SiGe3N4 [Pm] by HSE06 hybrid DFT -> calculated band gap 2.1 eV
LaOBr [P4/nmm] by DSH -> calculated band gap 6.4 eV [observed: optical gap = 5.35 eV (powder, diffuse reflectance edge)]
Br8 Hf1 Th1 [I$\bar{4}$m2, #119] by HSE06 hybrid DFT -> calculated band gap 3.6 eV
Cu3 Rb1 Se1 Te1 [P3m1, #156] by HSE06 hybrid DFT -> calculated band gap 2.4 eV